Calculated properties

| crystal | symmetry | case | theory | remark | result | experiment |
|---|---|---|---|---|---|---|
| moncheite (PtTe2) | - | - | SevenNet-l3i5 (machine-learned potential) | - | atomic volume 26 Å3/atom | volume = 24.43 Å³/atom (diffraction) |
| BiSb3Se3Te3 | - | neutral V_Se defect (next to 1 Bi and 5 Sb) in a sheet, 20-atom supercell | PBE | doubtful | electron affinity (EA) 4.1 eV | - |
| InGaTeSe | Ima2, No. 46 | - | PET-OMAD-S (machine-learned potential) | - | atomic volume 27 Å3/atom | - |
| SrBaH4 | P4/mmm | neutral Sr-on-Ba antisite, 24-atom cell | HSE06 | - | calculated widest band gap in the vicinity of the Fermi level 1.653 eV; calculated occupied-unoccupied gap 1.653 eV | - |
| Al2NP | P3m1, No. 156 | Hg_Al defect (3-fold site), (0001) biaxial strain ε∥ = -0.5% (ordered-cell indexing), 1 of 18 sublattice sites | PBE | doubtful: it includes the strain energy of another functional's geometry | ΔE_sub 1.9 eV | - |
| RuCoAl2 (110) | P4/mmm, No. 123 | 4.1 Å thick layer | PBEsol | - | mean NN distance 2.429 Å; film thickness (nucleus to nucleus) 2.209 Å; minimum interatomic distance 2.399 Å | - |
| Al4N3P | P3m1 | - | LDA | - | atomic volume 12 Å3/atom | - |
| NaCl-type CsI | - | neutral V_I defect, 32-atom supercell, Cs-rich conditions | PBEsol | - | formation energy E_f 0.3 eV | - |